First-principles data

## TlIn3Te4 (space group I422)
r²SCAN results
incompressibility: 23 GPa

## tetragonal GeO6Zn4 (space group No. 122), temperature: 300, bands: hse06, carriers: electrons, doping: 19
AMSET (r2SCAN's bands fitted to HSE06's, without spin-orbit coupling) results
μ_e (AMSET, 300 K): 124 cm²/(V s)
second-best-axis μ_n at 300 K computed with AMSET: 125 cm²/(V s)
relative contribution of polar optical phonons to electron scattering in the pure crystal at 300 K: 81 %
1/τ_POP (electrons, pure crystal, 300 K): 36.9 per ps
μ_n from AMSET at 300 K and 10¹⁹ electrons/cm³: 103 cm²/(V s)
σ (AMSET, n_e = 10¹⁹ cm⁻³, T = 300 K): 165 S/cm

## tetragonal ordered Mg0.5Zn0.5S (space group No. 122)
r²SCAN results
cell volume per atom: 21.1 Å^3/atom

## hexagonal HfN4Sc3 (space group No. 194)
G0W0 from r2SCAN results
hot-electron lifetime at 2 eV (G0W0): 7.2 fs
G0W0 electron inelastic mean free path at 2 eV: 2.7 nm
G0W0 electron inelastic mean free path at 5 eV: 0.7 nm
τ_h at 2 eV (G₀W₀): 15.6 fs
hole λ_inel (2 eV, G₀W₀): 4.8 nm

## hexagonal Rb2Te2 (space group No. 194)
r2SCAN+rVV10 with independent particles and HSE06's gap results
spread in the absorption edge across light polarizations: 0.38 eV
high-frequency dielectric constant ε_∞ in the independent-particle approximation: 4.47
theoretical maximum solar cell efficiency for a film 500 nm thick: 28.0 %
optical absorption coefficient α at 589 nm: 3.02 per μm

## hexagonal As2TiW (space group No. 187), (10-11)-oriented surface
PBEsol results
specific surface energy: 1.99 J m-2

## cubic AlOSc3 (space group No. 221)
r²SCAN results
ΔH_f: -1.56 eV per atom

## rhombohedral F3O3PbRe (space group No. 146)
HSE06 results
calculated E_g: 4.97 eV

## alpha-Al2O3 (space group R-3c), temperature: 300, grain: 20
HSE06 results
lattice part of the thermal conductivity parallel to c at 300 K (Boltzmann transport theory, HSE06 hybrid DFT): 38.60 W m⁻¹ K⁻¹
experiment: thermal conductivity 0.33 W/(cm K) (corundum, along c, 298 K)

## AlHf6N4 (space group P63/mmc), (10-11) surface
r²SCAN results
specific surface energy: 2.30 J m-2

## monoclinic O6RuTiY (space group No. 14)
HSE06 results
calculated E_g: 2.39 eV

## MnTe2 (space group P-3m1)
r2SCAN, for the best-conducting or the mean polarisation results
remark: above a zero of ε1 at 1.18 eV that is too damped to count
energy of the lowest-lying plasmon mode for the most conducting or the mean polarization: 17.23 eV

## triclinic ordered Cs2Te1.5S1.5 (space group No. 1), (10-2)-oriented surface
r2SCAN+rVV10 results
specific surface energy: 0.30 J m-2

## rhombohedral C4Cr3Re2 (space group No. 160), (01-12)-oriented surface, spin-unpolarized
r²SCAN results
specific surface energy: 3.42 J m-2

## Cu2ZnO4 (space group I41/amd)
r2SCAN+U results
magnetic moment per atom: 0.00 μ_B/atom

## monoclinic ordered CdSb0.75As0.25 (space group No. 4)
HSE06 results
calculated E_g: 0.45 eV

## wurtzite zinc sulphide (space group No. 186), wavelength: 355, thickness: 2000, diameter: 50, bias: 3, gap: HSE06, bands: semilocal
a photodiode's simulation (drift-diffusion, with HSE06's gap and AMSET on r2SCAN's bands) results
quantum efficiency at a wavelength of 355 nm: 0.00 %

## orthorhombic O4Sc3 (space group No. 65)
r²SCAN results
G: 99 GPa
Young's modulus of elasticity: 242 GPa

## orthorhombic HgCl2 (mercury(II) chloride) (space group No. 64)
rev-vdW-DF2 results
cell volume per atom: 28.5 Å^3/atom
experiment: HgCl2 (Pnma): volume 27.37 Å³/atom (diffraction)

## Ti3Ni20P6 (space group Fm-3m)
PBEsol results
ΔH_f: -0.58 eV per atom

## orthorhombic Ge5N8Zn2 (space group No. 31)
HSE06 results
calculated direct band gap: 2.96 eV
calculated band gap with SOC: 2.95 eV

## rhombohedral Cs2In2O3 (space group No. 155)
r2SCAN+rVV10 results
cell volume per atom: 21.7 Å^3/atom

## RbKAs (space group R-3m)
r²SCAN results
G: 9 GPa
Young's modulus of elasticity: 22 GPa

## zinc-blende HgSe (space group F-43m), (211) surface
r2SCAN+rVV10 results
specific surface energy: 0.31 J m-2

## monoclinic Al4La2O15Sr6 (space group No. 9)
HSE06 results
calculated direct band gap: 5.57 eV
calculated density: 5.01 g/cm3
energy relative to competing phases: 30 meV atom⁻¹

## ZrW2N4 (space group Pnnm), (010) surface
r²SCAN results
specific surface energy: 2.12 J m-2

## rhombohedral AsScTeZr (space group No. 160)
r2SCAN+rVV10 results
incompressibility: 97 GPa

## monoclinic CSY3 (space group No. 5)
PBEsol results
magnetic moment per atom: 0.00 μ_B/atom

## monoclinic CHf3N (space group No. 12)
r²SCAN results
magnetic moment per atom: 0.00 μ_B/atom

## ZrAt2 (space group P63/mmc), temperature: 300
derived from AMSET without the carriers' screening of phonons (r2SCAN's bands fitted to HSE06's, with spin-orbit coupling), and from the phonons' Boltzmann equation (r2SCAN+D4) results
ZT_max (n-type, T = 600 K, κ_ph scaled from 300 K): 1.20

## α-ferric oxyhydroxide, (100)-oriented surface
r2SCAN+rVV10 results
E_vac − E_VBM: 6.11 eV

## monoclinic CrFGaO4V (space group No. 12)
r2SCAN+U results
cell volume per atom: 12.2 Å^3/atom